Calculated properties

TiO2(B) by AM05 -> calculated largest energy gap near the Fermi level 2.710 eV, calculated HOMO-LUMO gap 2.710 eV [experimental value: band gap = 3.0 eV (TiO2 (B), n-type)]
PtSe2, ultrathin sheet by PBE -> electron affinity χ 4.33 eV
bct Sn (I4/mmm), (100) surface, d_slab = 11.9 Å by PBE -> WF 4.14 eV [experimental value: Sn (I41/amd): work function = 4.4 eV ((100) face)]
HgCd2Te3 (I-4m2) by PBE -> V/N 36.5 Å^3/atom
WMo3S5Se3 (Pm), V substituting for Mo (next to 5 S and 1 Se), 1 in 6 by PBE -> calculated largest energy gap near the Fermi level 0.637 eV, calculated HOMO-LUMO gap 0.000 eV
In4AsN3 (P-43m), V_As× defect, 32-atom host supercell, chemical potentials taken from the elemental phases by PBE -> formation enthalpy 0.56 eV
CrPI (R3m), ultrathin sheet, 2-layer slab by rev-vdW-DF2 (remark: doubtful) -> WF 4.60 eV
AgCuIn4 (I422) by PBEsol -> lowest zone-centre optic mode frequency (negative when imaginary) 62.65 cm-1
Pt8Ti (I4/mmm), (001) surface, d_slab = 5.9 Å by PBE -> calculated energy gap 0.00 eV
HfZrTi2S8 (P2/m), Sb substituting for Ti (site 1 of 2), 1 in 4 by PBE+D3(BJ) (remark: doubtful) -> net magnetic moment of the simulation cell (spin only) 0.125 Bohr magnetons, largest local spin magnetic moment μ_spin 0.024 Bohr magnetons
NbTaP4 (Cm), (010) surface, d_slab = 6.5 Å by PBEsol -> specific surface energy 2.10 J/m^2
GaAlB2N4 (P3m1), (11-20) surface, 4.3 Å film by HSE06@PBE -> electron affinity χ 3.11 eV
NbTaZr2N4 (Pmm2) by r2SCAN -> density of electronic states g(E) within roughly 0.4 eV on either side of the Fermi level 0.331 states/eV per atom
Ru2Co3Si5 (P4/mmm), (110) surface, 4.1 Å film by r2SCAN -> calculated energy gap 0.00 eV
Ni3Cu (I4/mmm), (100) surface, 7.1 Å film by SevenNet-l3i5 (machine-learned potential) -> specific surface energy 1.94 J/m^2
Ga3AlO6 (R3), neutral Ga vacancy (site 3 of 3), 40-atom cell by PBEsol+D3 -> calculated largest energy gap near the Fermi level 3.085 eV, calculated HOMO-LUMO gap 0.072 eV [experimental value: Al0.5Ga1.5O3 (alloy, monoclinic beta, C2/m): band gap = 5.15 eV (film, XPS energy loss onset)]